First-principles data

Crystal  Space group  System  Functional  Remark  Result  measured
SnSi3  P-4m2  -  GFN1-xTB (tight binding)  -  atomic volume 24.1 Å^3/atom  -
cubic LiWO₃  No. 221  -  PET-OMat-S (machine-learned potential)  -  atomic volume 12.3 Å^3/atom  -
ordered Sn₀.₃Si₀.₇  No. 160  -  HSEsol  -  calculated band gap 0.64 eV  -
wurtzite aluminum monophosphide  -  under an applied pressure of 1 GPa  DFT-PBEsol  -  atomic volume 20.2 Å^3/atom  -
La₂ScAlO₆  No. 123  -  MACE-MPA-0 (machine-learned potential)  -  shear modulus (VRH average) 102.6 GPa; Young's modulus (Voigt–Reuss–Hill average) 257.9 GPa; stiffness matrix element C11 318.9 GPa; stiffness matrix element C12 120.4 GPa; stiffness matrix element C13 98.63 GPa; stiffness matrix element C33 316.6 GPa  -
CdNiSe₂  No. 160  +0.8% biaxial strain parallel to (0001)  DFT-r2SCAN  -  magnetic moment 0.41 μB/atom  -
Sc₄Co₇Ge₆  No. 229  uniaxially strained by +0.8% along [111]  DFT-r2SCAN  -  density of states within about 0.4 eV of the Fermi energy 0.549 states/eV per atom; E_strain 0.734 meV/atom; uniaxial stress σ (positive in tension) 2.108 GPa  -
ordered In₀.₅Ga₀.₅ClBr  No. 12  +2% biaxial strain parallel to (100)  DFT (LDA)  -  atomic volume 25.3 Å^3/atom  -
CdMnPI  No. 8  +1% biaxial strain parallel to (001)  DFT (LDA)  -  magnetic moment 0.00 μB/atom  -
ordered Sn₁.₅Ge₀.₅SiN₄  No. 6  +1.5% biaxial strain parallel to (100)  DFT-PBE  -  atomic volume 14.2 Å^3/atom  -
ordered Ga₀.₅In₀.₅Sb  No. 216  -  PET-OMAD-S (machine-learned potential)  -  bulk modulus B0 43 GPa  -
Li2PbPBi  P4mm  -  PET-OMAD-S (machine-learned potential)  -  atomic volume 23.8 Å^3/atom  -
Sn3Sb2Te6  C2/m  -  PET-OMAD-S (machine-learned potential)  -  lowest ω_opt(Γ) (< 0 if imaginary) -65.74 cm⁻¹  -
La2ZrTiO7  Cmc21  +2% uniaxial strain along [100], other dimensions held  DFT-PBEsol  -  E_strain 4.219 meV/atom; uniaxial stress σ (positive in tension) 5.371 GPa  -
ordered Sc₀.₂₅Ga₀.₅Al₀.₂₅N  No. 111  under an applied pressure of 4 GPa  GW (G0W0@PBE)  -  calculated band gap 3.82 eV  -
PbTiO3  Pm-3m  on the lattice of PbZrO3  DFT-PBEsol  -  bulk modulus B0 86 GPa  unstrained PbTiO3 (tetragonal perovskite, P4mm): bulk modulus = 88 GPa (single crystal, Brillouin light scattering)
ScTeCl  -  sheet  DFT-r2SCAN  -  E_vac − E_VBM 7.25 eV  -
niobium(IV) oxide  No. 141  uniaxially strained by +0.5% along [110]  DFT-r2SCAN  -  atomic volume 11.8 Å^3/atom  unstrained NbO2 (I41/a): volume = 11.72 Å³/atom (diffraction)
GeSi₅  No. 156  -  DFT-PBE  -  stiffness matrix element C33 179.8 GPa; stiffness matrix element C44 54.66 GPa; Poisson's ratio (Hill) 0.210; empirically estimated Vickers hardness 9.104 GPa; speed of sound (longitudinal, polycrystalline) 7.636 km s⁻¹; speed of sound (shear waves, polycrystal) 4.626 km s⁻¹  -
SrEuCuO₄  No. 107  -  DFT (LDA)  -  atomic volume 11.9 Å^3/atom  -
CoAg₂Al  No. 156  under an applied pressure of 10 GPa  optB86b-vdW  -  density of states within about 0.2 eV of the Fermi energy 0.597 states/eV per atom; average Fermi velocity 4.243 10⁵ m/s; degree of spin polarisation around EF -15.94 %; maximum site-projected spin moment 0.708 μ_B  -
TiCoRu₃Si₁₀  No. 160  -  DFT-PBE  -  density of states within about 0.4 eV of the Fermi energy 0.420 states/eV per atom  -
TiIrPd₂Si₄  No. 6  +2% (001) biaxial strain, out-of-plane dimension fixed  DFT-PBEsol  -  avg. NN distance rNN 2.485 Å; minimum first-shell coordination distance d_min of Ti 2.545 Å; longest Ti–X distance (X = first-shell neighbor) 2.545 Å  -
trigonal elemental selenium  -  uniaxially strained by -2.25% along [11-20]  PBE+D3(BJ)  without LO-TO splitting  ω_max(Γ) 203 cm⁻¹  unstrained Se (trigonal, P3121): highest zone-centre phonon = 233 cm⁻¹ (vibrational spectroscopy)